Computed values

HfN3Ti2 [I4/mmm, #139]
functional: DFT (r2SCAN)
volume: 10 Å³/atom

Al2PSb [P3m1, #156], -4.5% biaxial (0001) strain at constant perpendicular cell length
functional: PET-OMat-S (machine-learned potential)
energy relative to the unstrained cell: 49.90 meV/atom
mean in-plane stress, positive in tension: -7.564 GPa

AlB2-type B2Y [P6/mmm, #191]
functional: DFT (r2SCAN)
bulk modulus: 167 GPa

rock-salt NaCl [Fm-3m]
functional: GW (G0W0 from PBE)
calculated band gap: 8.1 eV
measured: band gap 8.5 eV

Al4As3P [I-42m, #121]
functional: DFT-PBE
remark: without LO-TO splitting
highest zone-center phonon: 396 cm-1

rock-salt CaS, +2% strain applied along the [001] axis
functional: DFT-PBEsol
volume: 23 Å³/atom
measured: unstrained CaS (Fm-3m): volume 23.03 Å³/atom (diffraction)

rock-salt NTi [Fm-3m, #225], uniaxial [001] strain of +3.6%, laterally clamped
functional: DFT (r2SCAN)
resistivity from phonons at 300 K (in the basal plane): 19.25 μΩ cm
resistivity from phonons at 300 K (along c): 33.75 μΩ cm
electron-phonon coupling constant λ: 0.978
electrons' mean free path at 300 K: 2.900 nm
measured: unstrained NTi (Fm-3m): resistivity 25 μΩ cm (bulk); unstrained NTi (fcc, Fm-3m): resistivity 21.7 μΩ cm (293 K)

Mo2NbTa [Cmmm, #65]
functional: PET-OMat-S (machine-learned potential)
formation energy: -0.1 eV/atom

As2Be2Ca [P-3m1, #164]
functional: DFT-PBEsol
shear modulus (Hill average): 48.42 GPa
Young's modulus (Hill average): 119.5 GPa
elastic constant C11: 162.6 GPa
elastic constant C12: 32.35 GPa
elastic constant C13: 34.57 GPa

bütschliite C2CaK2O6
functional: DFT (LDA)
remark: doubtful: it includes the strain energy of another functional's geometry
formation energy: -2.3 eV/atom

BInTi2 [P63/mmc, #194], at the lattice parameters of Ti2InC
functional: PW91
density of states within about 0.2 eV of the Fermi level: 0.579 states/eV per atom

BaCO3 [R3m, #160], +1.5% strain applied along the [0001] axis
functional: DFT-PBEsol
calculated band gap: 4.5 eV